Computed values

* 3R-copper indium oxide: r2SCAN-L volume 13.9 Å³ per atom [lab value: volume = 13.60 Å³/atom (diffraction)]
* tetragonal MgO (magnesium oxide) [P4_2/mnm]: r2SCAN mean electronic relative permittivity 2.760, long-wavelength refractive index (mean over directions) 1.661, birefringence (extraordinary less ordinary index) -0.014 [lab value: MgO (Fm-3m): refractive index = 1.73 (at 589 nm); MgO (phase not stated): electronic permittivity = 2.95 (square of refractive index, labelled sodium D line)]
* monoclinic La3Bi6SbAs2 [C2/m], ε_biax = +1% in the (010) plane: r2SCAN density of states within about 0.4 eV of the Fermi level 0.560 states/eV per atom, energy relative to the unstrained cell 2.043 meV/atom, mean in-plane stress, positive in tension 1.088 GPa
* SbAsN6 [R3], +1.5% uniaxial strain along [11-20], other dimensions held: HSE06 theoretical band gap 1.51 eV
* trigonal La4Sb2S3 [P-3m1]: optB88-vdW theoretical band gap 0.23 eV
* hexagonal CsBr (cesium bromide) [P6_3/mmc], initial symmetry P63/mmc: GW (G0W0 from HSE06) theoretical band gap 6.73 eV [lab value: CsBr (CsCl type, Pm-3m): band gap = 7.3 eV (mostly low-temperature values)]
* tetragonal ordered Mg0.8Zn0.2O [I4/mmm], under an applied pressure of 3 GPa: r2SCAN lattice constant a 2.963 Å, lattice constant c 20.95 Å, density 4.381 g/cm³, mean distance to the nearest neighbour 2.084 Å, shortest distance from Zn to its first shell of neighbours 2.095 Å, longest distance from Zn to its first shell of neighbours 2.125 Å
* cubic ZrPtNi4 [F-43m], under an applied pressure of 7.5 GPa: r2SCAN lattice constant a 6.654 Å, density 11.75 g/cm³, mean distance to the nearest neighbour 2.477 Å, shortest distance from Pt to its first shell of neighbours 2.757 Å, longest distance from Pt to its first shell of neighbours 2.881 Å, change in volume -3.106 %
* trigonal AlAgSeS [P3m1]: PBEsol mean electron mass 0.14 electron masses
* Sr2CuInO3Te [P4/nmm]: r2SCAN hole mass (harmonic mean over directions) 0.473 m_e
* rhombohedral Al7P2Bi3Sb2 [R3m]: HSE06 theoretical smallest direct gap 0.179 eV
* Ti2CuAl [P4/mmm]: LDA density of states within about 0.2 eV of the Fermi level 1.082 states/eV per atom, mean Fermi velocity 3.151 10⁵ m/s
* B19 MoIr [Pmma], +1% biaxial strain in the (001) plane: vdW-DF2 density of states within about 0.2 eV of the Fermi level 0.796 states/eV per atom, mean Fermi velocity 5.135 10⁵ m/s, energy relative to the unstrained cell 5.165 meV/atom, mean in-plane stress, positive in tension 5.109 GPa
* hexagonal ZrGa2 [P6/mmm]: HSE06 (remark: doubtful: it includes the strain energy of another functional's geometry) energy of formation -0.57 eV per atom
* hexagonal Ti3InN2 [P6_3/mmc]: PBEsol density of states within about 0.4 eV of the Fermi level 0.512 states/eV per atom, shear modulus (Hill average) 120.3 GPa, Young's modulus (Hill average) 295.2 GPa, elastic constant C11 348.2 GPa, elastic constant C12 81.77 GPa, elastic constant C13 113.2 GPa
* trigonal Ba2NiPt2 [P-3m1]: r2SCAN density 7.483 g/cm³, mean distance to the nearest neighbour 2.752 Å, lattice constant a 4.412 Å, lattice constant c 9.526 Å, mean distance from Ni to its 6 nearest neighbours 2.589 Å, mean distance from Pt to its 6 nearest neighbours 2.651 Å
* trigonal Ta3MoSi2C2 [P3m1]: HSE06 energy of formation -0.52 eV per atom
* orthorhombic ordered Ba3Si0.5Ge0.5O [Imm2], under an applied pressure of 2 GPa: HSE06 (remark: without LO-TO splitting) top optical phonon 327 cm⁻¹
* BaMn2Bi2O [P4/mmm]: PBEsol density 8.301 g/cm³, mean distance to the nearest neighbour 2.549 Å, lattice constant a 3.952 Å, lattice constant c 8.727 Å, mean distance from the Bi site to its 4 nearest neighbours 2.886 Å
* Pt2Mo-type MoNi2 [Immm]: SevenNet-l3i5 (machine-learned potential) (remark: without LO-TO splitting) top optical phonon 235 cm⁻¹
* trigonal Au2In2Sb [P-3m1], -4.5% uniaxial deformation along [11-20]: LDA theoretical band gap 0.00 eV
* rhombohedral MgSnTe2 [R-3m], under an applied pressure of 1 GPa: PBEsol density of states within about 0.2 eV of the Fermi level 0.031 states/eV per atom
* tetragonal ZrAg5Ga [P4/mmm]: r2SCAN+SOC volume 19.0 Å³ per atom
* cubic CuBC4N4 (copper(I) tetracyanoborate) [P-43m], -3% uniaxial deformation along [001]: optB88-vdW volume 15.9 Å³ per atom
* tetragonal ordered Ta0.5Nb0.5W0.5Mo0.5 [I4/mmm], ε_biax = -1.5% in the (001) plane: MACE-MPA-0 (machine-learned potential) lowest optical phonon at the zone centre (negative if imaginary) 126.3 cm⁻¹
* rhombohedral AgInTe2 (silver indium telluride) [R3m]: PET-OMAD-S (machine-learned potential) bulk modulus 40 GPa [lab value: AgInTe2 (chalcopyrite, I-42d): bulk modulus = 29.6 GPa]
* tetragonal Ti2ZrVGe2 [P-4m2]: LDA volume 15.8 Å³ per atom
* YSc2AlInN5 [Cm]: LDA mean electron mass 0.41 electron masses
* cubic MgPdCuGa [F-43m], lattice parameters set to MgPdCuSi values: r2SCAN theoretical band gap 0.00 eV
* trigonal Hg3Be5S5Se3 [P3m1]: PET-MAD-S 1.6 (machine-learned potential) volume 19.3 Å³ per atom
* Mo2Sn3Sb [Fmm2]: rSCAN (remark: doubtful: it includes the strain energy of another functional's geometry) energy of formation 0.03 eV per atom
* tetragonal HfTiMoAg [P4mm]: r2SCAN volume 17.7 Å³ per atom